* CuGaSeS in Cc, No. 9: r²SCAN shifted to the HSE06 gap long-wavelength index of refraction 2.71, ε_inf 7.34, n(589 nm) 3.04, optical birefringence (λ → ∞) 0.043, refractive-index anisotropy at 589 nm 0.064, photon energy hν at the 1 per micron onset of direct absorption 1.87 eV
* C₇H₃CdNO₄ in P2₁/c, No. 14: r²SCAN+rVV10 shifted to the HSE06 gap long-wavelength index of refraction 1.82, ε_inf 3.31, n(589 nm) 1.86, optical birefringence (λ → ∞) 0.280, refractive-index anisotropy at 589 nm 0.310, V-number 26
* alpha-Na₂MoO₄: r²SCAN shifted to the HSE06 gap long-wavelength index of refraction 1.85, ε_inf 3.43, n(589 nm) 1.89, V-number 32, photon energy hν at the 1 per micron onset of direct absorption 6.00 eV, calculated energy difference ΔE (absorption onset minus band gap) 0.02 eV [measured: refractive index = 1.714]
* RbSc₃F₁₀ in Pmma, No. 51: r²SCAN shifted to the HSE06 gap long-wavelength index of refraction 1.49, ε_inf 2.22, n(589 nm) 1.50, optical birefringence (λ → ∞) 0.025, refractive-index anisotropy at 589 nm 0.026, V-number 82
* K₂Bi₂O₅ in P1, No. 1: r²SCAN shifted to the HSE06 gap long-wavelength index of refraction 1.91, ε_inf 3.66, n(589 nm) 1.99, optical birefringence (λ → ∞) 0.106, refractive-index anisotropy at 589 nm 0.132, V-number 14
* MgBe₂As₂ in P-3m1, No. 164: r²SCAN shifted to the HSE06 gap long-wavelength index of refraction 3.05, ε_inf 9.32, n(589 nm) 3.32, optical birefringence (λ → ∞) 0.071, refractive-index anisotropy at 589 nm 0.092, photon energy hν at the 1 per micron onset of direct absorption 3.37 eV
* BiTiNbO₆ in P1, No. 1: r²SCAN shifted to the HSE06 gap + spin-orbit coupling long-wavelength index of refraction 2.30, ε_inf 5.29, n(589 nm) 2.40, optical birefringence (λ → ∞) 0.079, refractive-index anisotropy at 589 nm 0.088, V-number 18
* In₂TeS₅ in P1, No. 1: r²SCAN+rVV10 shifted to the HSE06 gap long-wavelength index of refraction 2.55, ε_inf 6.51, n(589 nm) 2.80, optical birefringence (λ → ∞) 0.425, refractive-index anisotropy at 589 nm 0.615, photon energy hν at the 1 per micron onset of direct absorption 2.80 eV
* KBe₃NiF₉ in P-6c2, No. 188: r²SCAN+U shifted to the HSE06 gap long-wavelength index of refraction 1.36, ε_inf 1.86, n(589 nm) 1.37, optical birefringence (λ → ∞) 0.003, refractive-index anisotropy at 589 nm 0.003, V-number 110
* Bi₄O₄Se₃ in Amm2, No. 38: r²SCAN shifted to the HSE06 gap long-wavelength index of refraction 3.24, ε_inf 10.5, n(589 nm) 3.98, optical birefringence (λ → ∞) 0.665, refractive-index anisotropy at 589 nm 1.447, photon energy hν at the 1 per micron onset of direct absorption 2.14 eV
* LiPaNS in R-3m, No. 166: r²SCAN shifted to the HSE06 gap long-wavelength index of refraction 3.81, ε_inf 14.5, n(589 nm) 2.22, optical birefringence (λ → ∞) 0.696, refractive-index anisotropy at 589 nm 0.040, photon energy hν at the 1 per micron onset of direct absorption 0.72 eV
* YbFeF6 in R-3: r²SCAN+U shifted to the HSE06 gap long-wavelength index of refraction 1.41, ε_inf 1.99, n(589 nm) 1.42, optical birefringence (λ → ∞) 0.002, refractive-index anisotropy at 589 nm 0.002, V-number 100
* SnP2O6F2 in P-3: r²SCAN+rVV10 shifted to the HSE06 gap long-wavelength index of refraction 1.56, ε_inf 2.43, n(589 nm) 1.57, optical birefringence (λ → ∞) 0.038, refractive-index anisotropy at 589 nm 0.040, V-number 78
* Tl₃Np₂TiS₆ in C2/m, No. 12: r²SCAN shifted to the HSE06 gap long-wavelength index of refraction 2.93, ε_inf 8.56, n(589 nm) 2.31, optical birefringence (λ → ∞) 0.500, refractive-index anisotropy at 589 nm 1.574, photon energy hν at the 1 per micron onset of direct absorption 1.53 eV
* MgGa2Se4 in P-42m: r²SCAN+rVV10 shifted to the HSE06 gap long-wavelength index of refraction 2.45, ε_inf 6.00, n(589 nm) 2.63, optical birefringence (λ → ∞) 0.011, refractive-index anisotropy at 589 nm 0.028, photon energy hν at the 1 per micron onset of direct absorption 2.39 eV [measured: MgGa2Se4 (I-4): size of the birefringence = 0.048 (at 546 nm, polarizing microscope with Berek compensator)]
* La₂ScCrSe₆ in P2₁/c, No. 14: r²SCAN shifted to the HSE06 gap long-wavelength index of refraction 3.01, ε_inf 9.07, n(589 nm) 3.30, optical birefringence (λ → ∞) 0.114, refractive-index anisotropy at 589 nm 0.171, photon energy hν at the 1 per micron onset of direct absorption 1.42 eV
* NaNiH3 in Pm-3m: r²SCAN shifted to the HSE06 gap long-wavelength index of refraction 2.95, ε_inf 8.69, n(589 nm) 3.46, photon energy hν at the 1 per micron onset of direct absorption 3.17 eV, calculated energy difference ΔE (absorption onset minus band gap) 1.00 eV, photon energy hν at the 10 per micron onset of direct absorption 3.17 eV
* K₃HgMn₂Cl₉ in P-3m1, No. 164: r²SCAN+U+rVV10 shifted to the HSE06 gap long-wavelength index of refraction 1.81, ε_inf 3.27, n(589 nm) 1.87, optical birefringence (λ → ∞) 0.005, refractive-index anisotropy at 589 nm 0.015, V-number 16
* NaBa₂CeF₈ in I-4m2, No. 119: r²SCAN+U shifted to the HSE06 gap long-wavelength index of refraction 1.47, ε_inf 2.15, n(589 nm) 1.47, optical birefringence (λ → ∞) 0.004, refractive-index anisotropy at 589 nm 0.004, V-number 100
* TaMnIrGa in F-43m, No. 216: r²SCAN shifted to the HSE06 gap long-wavelength index of refraction 4.33, ε_inf 18.8, n(589 nm) 5.15, photon energy hν at the 1 per micron onset of direct absorption 1.90 eV, calculated energy difference ΔE (absorption onset minus band gap) 0.99 eV, photon energy hν at the 10 per micron onset of direct absorption 2.39 eV
* TlPb₂LaS₄ in P2/m, No. 10: r²SCAN+rVV10 shifted to the HSE06 gap long-wavelength index of refraction 3.10, ε_inf 9.63, n(589 nm) 3.54, optical birefringence (λ → ∞) 0.064, refractive-index anisotropy at 589 nm 0.117, photon energy hν at the 1 per micron onset of direct absorption 1.51 eV
* Er(HSO₄)₃-II: r²SCAN shifted to the HSE06 gap long-wavelength index of refraction 1.59, ε_inf 2.54, n(589 nm) 1.60, optical birefringence (λ → ∞) 0.036, refractive-index anisotropy at 589 nm 0.037, V-number 82
* NaYbSiO₄ in Pnma, No. 62: r²SCAN shifted to the HSE06 gap long-wavelength index of refraction 1.61, ε_inf 2.59, n(589 nm) 1.62, optical birefringence (λ → ∞) 0.029, refractive-index anisotropy at 589 nm 0.031, V-number 76
* Eu₆TeO₁₂ in R-3, No. 148: r²SCAN shifted to the HSE06 gap long-wavelength index of refraction 2.03, ε_inf 4.14, n(589 nm) 2.12, optical birefringence (λ → ∞) 0.092, refractive-index anisotropy at 589 nm 0.103, V-number 14